First-principles data

trigonal BaCoAsO6 (P312) (in the BaRhAsO6 lattice) was studied in PBEsol+SOC, where its net spin moment equals 0.2 μB per atom.
Within PBEsol+SOC, rhombohedral GdGaO3 (R-3c) is found to have a net spin moment of 1.4 μB per atom.
Within r2SCAN meta-GGA, tetragonal Rb2MnF5Br (I4mm) is found to have a net spin moment of 0.3 μB per atom.
Within AM05, tetragonal RuTiAl (I4mm) (under +6.75% shear between [110] and [001]) is found to have a net spin moment of 0.1 μB per atom.
rhombohedral BaRuPb2O6 (R-3) (in the CaRuPb2O6 lattice) was studied in DFT (PBEsol), where its net spin moment equals 0.1 μB per atom.
orthorhombic Ti4Co3Cu (Pmmm) was studied in r2SCAN meta-GGA (remark: doubtful), where its net spin moment equals 0.2 μB per atom.
Within rMS-RPBEl, tetragonal CsKMnF2Cl4 (I-4m2) is found to have a net spin moment of 0.3 μB per atom.
Within PBEsol+SOC, Ba2SrRuO6 (R-3) (remark: not the ground state) is found to have a net spin moment of 0.2 μB per atom.
Within DFT (PBEsol), hexagonal RuAu3 (P-6m2) is found to have a net spin moment of 0.3 μB per atom.
tetragonal MnCu8 (I4/mmm) (in the MnPt8 lattice) was studied in DFT-LDA, where its net spin moment equals 0.5 μB per atom.
FeCd2Ag (P4/mmm) (+3% biaxial strain in the (001) plane, other dimensions held) was studied in HSE06 hybrid DFT, where its net spin moment equals 0.8 μB per atom.
Within WC, monoclinic Na2AuCoO4 (Cm) (biaxial ε∥ = -0.75%, (100) plane) is found to have a net spin moment of 0.0 μB per atom.
In the lab, unstrained Mn4N (Pm-3m) shows a saturation moment per atom of 0.192 μB (0 K). antiperovskite Mn4N (uniaxially strained by +0.5% along [001]) was studied in r2SCAN+SOC, where its net spin moment equals 2.8 μB per atom.
Within WC, cubic VRuAuZn (F-43m) is found to have a net spin moment of 0.3 μB per atom.
rhombohedral NiCN2 (R-3m) was studied in WC, where its net spin moment equals 0.0 μB per atom.
Within r2SCAN+rVV10, Sr2NiI6 (C2/m) is found to have a net spin moment of 0.2 μB per atom.
When unstrained SrRuO3 (Pnma) is measured, the saturation moment per atom is 0.32 μB. SrRuO3 (I4/mcm) (+2% uniaxial strain along [001], other dimensions held) was studied in HSE06 hybrid DFT, where its net spin moment equals 0.4 μB per atom.
When Fe2CoGe (F-43m) is measured, the saturation moment per atom is 1.35 μB (polycrystal, 5 K, SQUID magnetometry at 5 T). Within r2SCAN+SOC, inverse Heusler Fe2CoGe is found to have a net spin moment of 1.5 μB per atom.
Within DFT (PBEsol), YFeB (P4/nmm) (remark: doubtful: it relaxed to a cell whose proportions differ from the given one's by over 8%) is found to have a net spin moment of 0.3 μB per atom.
rhombohedral PbCrF6 (R-3) (in the CaCrF6 lattice) was studied in r2SCAN meta-GGA (remark: doubtful: the cell isn't fully relaxed), where its net spin moment equals 0.2 μB per atom.
Within DFT (PBEsol), trigonal CoPdAg2In (P3m1) is found to have a net spin moment of 0.4 μB per atom.
tetragonal Rb2MnSnS4 (I-42m) was studied in r2SCAN+rVV10, where its net spin moment equals 0.0 μB per atom.
Within WC, hexagonal Mn3Pb (P63/mmc) is found to have a net spin moment of 2.7 μB per atom.
MnCu4In (F-43m) (+2% uniaxial strain along [110]) was studied in DFT-LDA, where its net spin moment equals 0.7 μB per atom.
Within r2SCAN meta-GGA, HfZr2Co6Sn3 (Immm) is found to have a net spin moment of 0.5 μB per atom.
Within r2SCAN meta-GGA, SrFe2F6 (P-31m) is found to have a net spin moment of 0.9 μB per atom.
tetragonal Gd2ScInO (P4/mmm) was studied in HSEsol (remark: not the ground state), where its net spin moment equals 3.0 μB per atom.
Within rev-vdW-DF2, monoclinic TiAu2 (P2/m) is found to have a net spin moment of 0.4 μB per atom.
Within DFT (PBEsol), tetragonal CrFe2ScN (P4/mmm) is found to have a net spin moment of 0.3 μB per atom.
Co3ZnC (Pm-3m) was studied in r2SCAN meta-GGA, where its net spin moment equals 0.9 μB per atom.
tetragonal Co2RhAl3 (P4/mmm) was studied in r2SCAN+rVV10, where its net spin moment equals 0.1 μB per atom.
AlB2-type CrB2 was studied in DFT (PBEsol), where its net spin moment equals 0.2 μB per atom.